DFT results

S1 Te1 Zn2 (P3m1), uniaxial [1-100] strain of -0.75%; PET-MAD-S 1.6 (machine-learned potential); atomic volume 23.8 Å^3/atom
rock-salt RbBr (Fm-3m); PBE+D3; m_e* 0.38 m_0
FePt2Ni4 (R-3m), -0.8% biaxial strain in the (0001) plane; DFT (PBE); (0001) out-of-plane strain 0.565 %
Mo1 S2 Se6 W3 (P3m1), uniaxial [11-20] strain of -2.4%; rev-vdW-DF2 (remark: doubtful); m_e* 0.50 m_0
Hf1 S4 Zr1 (Pmmn); HSE06@PBE; calculated E_g (direct) 1.762 eV
Ge1 O2 (I4₁/amd); DFT-LDA; calculated bandgap energy 2.30 eV [lab value: Ge1 O2 (rutile, P42/mnm): band gap 4.68 eV]
Mo1 Nb1 S1 Se3 (P3m1), under biaxial strain of -3% in the (0001) plane; GFN1-xTB (tight binding) (remark: doubtful: it relaxed to a cell whose proportions differ from the given one's by over 8%); atomic volume 17.3 Å^3/atom
Cu5 Ir5 Na1 Y1 (Cmm2); vdW-DF-cx; density of states within about 0.4 eV of the Fermi energy 0.679 states/eV per atom
InGaAlN3 (Imm2); DFT (PBEsol); incompressibility 172 GPa
Pt1 Si1 (P6₃/mmc); SCAN (remark: doubtful: it includes the strain energy of another functional's geometry); ΔH_f -0.74 eV atom⁻¹ [lab value: Pt1 Si1 (Pnma): formation enthalpy -120 kJ/mol (298.15 K)]
Ca1 Co3 Si6 (Cmcm); DFT (PBE); net magnetic moment μ 0.00 μB/atom
Co3 Pt1 Si4 (R3); DFT (PBEsol); volumetric mass density 8.763 g/cc; avg. NN distance r_NN 2.342 Å; unit-cell parameter a 6.350 Å; c-axis lattice parameter 7.883 Å; average distance from the Pt site to its 13 nearest neighbors 2.611 Å
Y2Sc3AlN6 (C2/m); DFT (PBE); atomic volume 12.1 Å^3/atom
Hg2 S1 Se1 (P3m1), under biaxial strain of -2.4% in the (0001) plane; Stillinger-Weber (force field); strain energy 9.726 meV atom⁻¹; average in-plane normal stress (+ tensile, − compressive) -2.486 GPa
Ge1 Ir1 Pd5 Si2 (Amm2), under biaxial strain of +1.5% in the (010) plane; DFT (r2SCAN); density of states within about 0.2 eV of the Fermi energy 0.343 states/eV per atom; strain energy 2.708 meV atom⁻¹; average in-plane normal stress (+ tensile, − compressive) 2.233 GPa
Mn1 Sb2 W1 (P-3m1), at 3 gigapascals; DFT (PBEsol) (remark: doubtful: the k-mesh, or the interpolation on it, may be too coarse); N(E_F) 0.781 states/eV per atom; Fermi velocity averaged over the Fermi surface 3.068 10⁵ m/s; spin polarization near E_F -45.18 %